| Compound | Symmetry | System | measured | Functional | Density of electronic states g(E) within roughly 0.2 eV on either side of the Fermi level [states/eV per atom] | Maximum spin magnetic moment on a single atom [μ_B] | Maximum absolute local orbital moment [μ_B] |
|---|---|---|---|---|---|---|---|
| L10 CoNi | P4/mmm, #123 | started as Cmmm | CoNi (alloy, Fm-3m): ordered moment 1.8 μB (for Co, neutron diffuse scattering) | r2SCAN+SOC | 0.719 | 1.914 | 0.073 |